{"formula": "cotunnite (PbCl2)", "xc": "AM05", "calculated band-gap energy [eV]": 3.78, "expt.": "band gap = 4.86 eV (probably a direct gap, at an unstated temperature, from optical spectra, on microcrystals embedded in NaCl)"}
{"formula": "PbCdSeTe", "sg": "Pmm2, No. 25", "xc": "PBE", "ΔEf [eV per atom]": -0.39}
{"formula": "Hf2TiGeO8", "sg": "P2, No. 3", "xc": "PBEsol", "cell volume per atom [Å³/atom]": 12.5}
{"formula": "sodium lithium tin arsenide (NaLiSn4As4)", "sg": "P2/m, No. 10", "case": "-1.6% (001) biaxial strain", "xc": "PBE", "near-Fermi-level density of states (DOS, window half-width ≈ 0.2 eV) [states/eV per atom]": 0.312, "strain energy [meV atom⁻¹]": 3.902, "mean in-plane stress σ∥ (positive = tensile) [GPa]": -1.616}
{"formula": "intermetallic TiNiGa", "sg": "P-62m, No. 189", "xc": "LDA", "remark": "doubtful: it includes the strain energy of another functional's geometry", "ΔEf [eV per atom]": -0.61}
{"formula": "indium gallium sulfide (InGa3S4)", "sg": "P3m1, No. 156", "xc": "PBE+D3(BJ)", "cell volume per atom [Å³/atom]": 22.7}
{"formula": "ScTaP2", "sg": "P-6m2", "case": "P-6m2 order with 5% unlike pairs", "xc": "PET-MAD-S 1.6 (machine-learned potential)", "C44 [GPa]": 107.0, "highest Γ-point phonon frequency of the simulation cell [cm-1]": 424.2, "total energy with respect to the P-6m2 configuration with 30% unlike-atom pairs [meV atom⁻¹]": 39.68}
{"formula": "TiSSe", "sg": "P63mc, No. 186", "xc": "PBE+D3(BJ)", "cell volume per atom [Å³/atom]": 19.7}